Task: estimate the PBE result for orthorhombic NiCuAg in #63 (remark: doubtful: it includes the strain energy of another functional's geometry).
Answer: ΔEf 0.2 eV per atom

In the lab, Zr (α (hcp), P63/mmc) shows a mean surface energy of 1.9 J/m².
Task: estimate the PET-MAD-S 1.6 (machine-learned potential) result for the (111) facet of cubic zirconium in #225 (7.7 Å film).
Answer: E_surf 1.7 J/m2

Task: estimate the PET-MAD-S 1.6 (machine-learned potential) result for neutral W_Nb (next to 6 S) in trigonal Nb2W2S7Se in #156 (36-atom cell, from the pure elements) (remark: doubtful: it includes the strain energy of another functional's geometry).
Answer: formation energy E_f 0.6 eV

Task: estimate the r2SCAN+rVV10 result for tetragonal sodium lanthanum oxide in #141 (remark: doubtful: it includes the strain energy of another functional's geometry).
Answer: ΔEf -3.0 eV per atom

Q: What does PBE0@PBE give for the (110) surface of Si2N2O in Cmc21 (4.7 Å film)?
A: The EA is 2.5 eV.

Task: estimate the PBE0 result for orthorhombic TiSi3O8 in #71.
Answer: theoretical E_gap 4.4 eV

Task: estimate the r²SCAN result for Pb4HfZr3S12 in Pm (remark: doubtful: it includes the strain energy of another functional's geometry).
Answer: ΔE_mix vs. Pnma PbZrS3 and Pnma PbHfS3 0.282 meV/atom

When Si (Fd-3m) is measured, the bulk modulus is 99 GPa (diamond).
Q: What does revPBE give for diamond cubic silicon in #227?
A: The compression modulus is 86 GPa.

Q: What does MACE-MPA-0+D3(BJ) (machine-learned potential) give for monoclinic In3Sb3SeS8 in #8?
A: The Voigt–Reuss–Hill shear modulus is 20.06 GPa, the Hill-averaged Young's modulus is 51.73 GPa, the frequency of the highest optical mode at Γ in the computed cell is 298.9 cm^-1 and the Hill-averaged Poisson ratio is 0.289.

As measured, bulk ZrO2 (tetragonal, P42/nmc) has a band gap of 5.8 eV.
Q: What does GLLB-SC give for the (100) facet of t-zirconium dioxide (5.4 Å film)?
A: The theoretical E_gap is 5.4 eV.

Experimentally, BaSn5 (P6/mmm) has a band gap of 0 eV (a metal, no gap).
Task: estimate the r²SCAN result for BaSn5 in P6/mmm.
Answer: theoretical E_gap 0.0 eV

Task: estimate the PBE+D3(BJ) result for the (100) facet of orthorhombic GaAl2AsSb2 in #44 (8.5 Å film).
Answer: IP 4.9 eV

Q: What does PBE+D4 give for neutral V_La in cubic La4Sb3 in #220 (28-atom cell, La-rich) (remark: doubtful: it includes the strain energy of another functional's geometry)?
A: The formation energy E_f is 2.2 eV.

Q: What does rev-vdW-DF2 give for the (11-20) surface of In2PSb in R-3m (8.0 Å film) (remark: doubtful: it includes the strain energy of another functional's geometry)?
A: The E_surf is 0.6 J/m2.

Task: estimate the LDA result for WMoTe4 in P-6m2.
Answer: theoretical largest energy gap near the Fermi level 0.631 eV and theoretical E_LUMO − E_HOMO 0.631 eV

Q: What does LDA give for a sheet of MnP2SnS6 in C2 (2 layers)?
A: The me* is 2.32 m_0.